DFT results

CsK2MnSe4 (I-42m) by HSE06 => net spin moment 0.25 μB/atom
La8Pt2Se2TeS3 (C2/m), -0.75% biaxial strain in the (100) plane by r²SCAN => average DOS within approximately ±0.4 eV of the Fermi level 0.643 states/eV per atom, E_strained − E_unstrained 1.590 meV per atom, direction-averaged in-plane stress σip (positive for tension) -1.291 GPa
Co4Fe3Ni (P-4m2), at a pressure of 3 GPa by PBEsol (remark: doubtful) => E_MCA (positive: easy axis, negative: easy plane) -0.030 meV per atom, Ku -0.456 MJ/m³
IrCu (I4_1/amd) by HSE06 => lowest zone-center optical phonon frequency (negative if imaginary) 106.3 cm⁻¹
Ta5V3N6 (C2/m) by PBEsol => V/N 10.8 Å^3/atom
HgZnSeTe (P-4m2) by PET-OMat-S (machine-learned potential) (remark: without LO-TO splitting) => highest Γ-point phonon frequency 187 cm⁻¹
KCuF6 (R-3) by PBEsol (remark: doubtful: two programs disagree under PBEsol) => V/N 13.9 Å^3/atom
TeI4 (I41/amd) by r²SCAN+D3(BJ) => CBM effective mass 1.11 m_e
ordered HgSe0.5Te0.5 (I2_12_12_1) by sX-LDA (remark: doubtful: it includes the strain energy of another functional's geometry) => total energy minus that of the P-4m2 configuration in which 33% of pairs are unlike -1.557 meV per atom
ilmenite-type CaSnO3, biaxially strained by -3% in the (0001) plane by CHGNet 0.3.0 (machine-learned potential) => V/N 13.4 Å^3/atom; vs experimental value: unstrained CaSnO3 (R-3): volume 13.29 Å³/atom (diffraction)
Hf4IrRhCo2 (Amm2) by HSE06 => calculated bandgap energy 0.00 eV
KUF6 (R-3) by PBEsol => V/N 16.4 Å^3/atom
Na2Ga2SeTe3 (Fmm2) by PBEsol => directionally averaged hole effective mass (harmonic mean) 0.471 m_e
α-Co (P6_3/mmc) by LDA => average DOS within approximately ±0.2 eV of the Fermi level 0.817 states/eV per atom, electron spin polarization in an energy window around EF -63.61 %, highest spin moment of any atom 1.573 μ_B; vs experimental value: ordered moment 1.71 μB (powder, for Co)
BiF3 (P63/mmc), at 5 GPa by PBEsol => V/N 12.3 Å^3/atom; vs experimental value: BiF3 (Fm-3m) at ambient pressure: volume 12.09 Å³/atom (295 K, diffraction)
TaIr2 (Cmmm), uniaxial [100] strain of -3% by r²SCAN => cell length a 3.814 Å, unit cell dimension b 12.19 Å, c-axis lattice parameter 3.911 Å, density ρ 20.66 g/cm3, mean nearest-neighbour (NN) spacing 2.716 Å, shortest Ir–X distance (X in the first shell) 2.699 Å
SiTe2 (I-42d), at a pressure of 6 GPa by r²SCAN => calculated bandgap energy 0.34 eV
MnRhAsO (Pmmn), spin-parallel state by r²SCAN => average DOS within approximately ±0.4 eV of the Fermi level 0.260 states/eV per atom, highest spin moment of any atom 4.245 μ_B
Nb2W3 (R-3m) by r²SCAN => V/N 16.6 Å^3/atom
hcp Al (P6_3/mmc), uniaxial [0001] strain of -1.6% by r²SCAN (remark: doubtful: the k-mesh, or the interpolation on it, may be too coarse) => E_strained − E_unstrained 2.825 meV per atom, axial stress under uniaxial loading (tensile positive) -3.391 GPa
Ca3YNP2 (Immm) by MACE-MPA-0 (machine-learned potential) => V/N 22.4 Å^3/atom
BaIrPtO6 (P312), biaxially strained by +0.5% in the (0001) plane by r²SCAN+rVV10 => highest spin moment of any atom 1.375 μ_B
Sc3Ir2Hg3 (P-62m) by vdW-DF-cx => average DOS within approximately ±0.2 eV of the Fermi level 0.653 states/eV per atom
PbCd4Se5 (Imm2) by HSE06 => V/N 31.0 Å^3/atom
SrZn2Ga2 (P4/nmm) by MACE-MPA-0 (machine-learned potential) => single-crystal elastic constant C44 32.39 GPa, polycrystalline Poisson's ratio ν (Hill average) 0.251, longitudinal sound velocity vl (polycrystalline) 3.770 km/s, polycrystalline shear wave velocity 2.174 km/s, elastic-constant Debye temperature TD 260.7 K
CrCo2Ge (Fm-3m), -3% biaxial strain in the (110) plane by PBEsol+DMFT => largest lasting magnetic moment of any d shell in the paramagnetic regime 2.591 μ_B, highest instantaneous on-site magnetic moment of the d electrons 3.040 μ_B
MnAl2 (P4/mmm) by PBEsol => density ρ 3.870 g/cm3, mean nearest-neighbour (NN) spacing 2.483 Å, cell length a 4.203 Å, c-axis lattice parameter 2.644 Å, avg. NN distance at the Al site (15 neighbors) 3.133 Å
Ba2C2Br (C2/c) by HSE06 (remark: doubtful: it includes the strain energy of another functional's geometry) => E_f -0.80 eV atom⁻¹
LiFeO2 (I41/amd), spins up-down-up-down by PBEsol => net spin moment 0.00 μB/atom
Y4SiGeTe2 (Cmmm) by PET-OMat-S (machine-learned potential) => lowest zone-center optical phonon frequency (negative if imaginary) 64.53 cm⁻¹
Zr3Pt2NiGe3 (P3m1), biaxially strained by -0.5% in the (11-20) plane by PET-OMAD-S (machine-learned potential) => V/N 18.3 Å^3/atom
ordered In0.25Al0.75P (Amm2), biaxially strained by -1% in the (100) plane by evGW0@PBEsol => calculated bandgap energy 2.11 eV